Calculated properties

Compound  Space group  Case  expt.  Functional  Remark  Result
φ-AgIn2  I4/mcm  (101) surface, 6.7 Å film  -  r2SCAN meta-GGA  -  DOS within ~0.2 eV of E_F 0.458 states/eV per atom
VFe  -  (110)-oriented film, about 10 Å thick, with Al for the outermost V  -  DFT-LDA  -  DOS within ~0.2 eV of E_F 0.781 states/eV per atom; max. atomic spin moment m_s 0.000 μB
Ti2HgSn  Pmmm  -  -  r2SCAN meta-GGA  -  DOS within ~0.2 eV of E_F 0.694 states/eV per atom; average v_F 3.419 10⁵ m/s
NbVP2(010) slab  Imm2  8.2 Å film  -  GGA-PBE  -  DOS within ~0.2 eV of E_F 0.813 states/eV per atom
MgPb  P4/mmm  (110) surface, 10.4 Å film  -  GGA-PBEsol  -  DOS within ~0.2 eV of E_F 0.486 states/eV per atom
Ba2N  R-3m  -  -  DFT-LDA  -  DOS within ~0.2 eV of E_F 0.660 states/eV per atom; average v_F 2.987 10⁵ m/s
β-Co  -  -  Co (cubic close-packed (fcc), nanocrystalline, Fm-3m): ordered moment = 1.8 μB (film, 21.6 nm, for Co, 300 K, SQUID magnetometry)  DFT-LDA  -  DOS within ~0.2 eV of E_F 1.228 states/eV per atom; average v_F 3.532 10⁵ m/s; spin polarization around the Fermi energy -63.68 %; max. atomic spin moment m_s 1.569 μB
Fe  -  (110)-oriented film, about 14 Å thick, with Ru for the outermost Fe  -  GGA-PBEsol  -  DOS within ~0.2 eV of E_F 1.094 states/eV per atom; spin polarization around the Fermi energy 20.77 %; max. atomic spin moment m_s 2.313 μB
W2SeTe3  Pm  nanosheet, 2 layers  -  r2SCAN meta-GGA  doubtful  DOS within ~0.2 eV of E_F 0.131 states/eV per atom
CaSb2  P21/m  -  -  GGA-PBEsol  -  DOS within ~0.2 eV of E_F 0.339 states/eV per atom
ZrTiSi2(100) slab  Pmn21  9.2 Å film  -  GGA-PBEsol  -  DOS within ~0.2 eV of E_F 0.520 states/eV per atom
HfNb2CN2(001) slab  Immm  4.7 Å film  -  GGA-PBE  -  DOS within ~0.2 eV of E_F 0.486 states/eV per atom
TiNbMo2  Imm2  -  -  GGA-PBEsol  -  DOS within ~0.2 eV of E_F 0.883 states/eV per atom; average v_F 4.158 10⁵ m/s
Ti2HfCN2(010) slab  Imm2  6.5 Å film  -  GGA-PBEsol  -  DOS within ~0.2 eV of E_F 0.347 states/eV per atom
TiSn2Se6  C2/m  nanosheet, 1 layer  -  PBE+D3(BJ)  -  DOS within ~0.2 eV of E_F 0.252 states/eV per atom
Ni2TlS2(101) slab  I4/mmm  10.7 Å film  -  DFT-LDA  -  DOS within ~0.2 eV of E_F 0.907 states/eV per atom
TiSi(010) slab  Cmmm  8.4 Å film  -  GGA-PBE  -  DOS within ~0.2 eV of E_F 0.869 states/eV per atom
RuNiCu3(110) slab  I4mm  7.1 Å film  -  GGA-PBEsol  -  DOS within ~0.2 eV of E_F 1.086 states/eV per atom; spin polarization around the Fermi energy -11.85 %; max. atomic spin moment m_s 0.993 μB
3R-TaS2  -  nanosheet, 4 layers  -  SCAN  -  DOS within ~0.2 eV of E_F 0.714 states/eV per atom
NaLiO4  P2/m  -  -  PBE+D3(BJ)  -  DOS within ~0.2 eV of E_F 0.910 states/eV per atom
1T-NiTe2  P-3m1  -  -  WC  -  DOS within ~0.2 eV of E_F 0.526 states/eV per atom; average v_F 6.044 10⁵ m/s
W3Re(010) slab  Immm  8.9 Å film  -  GGA-PBEsol  -  DOS within ~0.2 eV of E_F 0.960 states/eV per atom
HfRh3  Pm-3m  (111) surface, 9.1 Å film  -  GGA-PBE  -  DOS within ~0.2 eV of E_F 1.040 states/eV per atom
WMoN(110) slab  I41md  4.5 Å film  -  r2SCAN meta-GGA  -  DOS within ~0.2 eV of E_F 0.901 states/eV per atom
Ag2Al5  R-3m  (11-20) surface, 7.2 Å film  -  GGA-PBEsol  -  DOS within ~0.2 eV of E_F 0.348 states/eV per atom
PtNiGeSi  Pmn21  -  -  GGA-PBE  -  DOS within ~0.2 eV of E_F 0.311 states/eV per atom
1T-CrTe2  P-3m1  nanosheet, 1 layer  -  revPBE  -  DOS within ~0.2 eV of E_F 0.580 states/eV per atom; spin polarization around the Fermi energy 66.19 %; max. atomic spin moment m_s 2.684 μB
TaNbN(100) slab  P4/nmm  4.7 Å film  -  GGA-PBE  -  DOS within ~0.2 eV of E_F 0.778 states/eV per atom
NiAu(001) slab  C2/m  4.3 Å film  -  GGA-PBEsol  -  DOS within ~0.2 eV of E_F 1.514 states/eV per atom; spin polarization around the Fermi energy -72.15 %; max. atomic spin moment m_s 0.586 μB
Ti2NP  R-3m  (11-20) surface, 9.5 Å film  -  DFT-LDA  doubtful  DOS within ~0.2 eV of E_F 0.372 states/eV per atom
VMnC  I-4m2  -  -  PW91  -  DOS within ~0.2 eV of E_F 0.828 states/eV per atom
face-centered cubic Au(111) slab  -  9.5 Å film  -  DFT-LDA  -  DOS within ~0.2 eV of E_F 0.307 states/eV per atom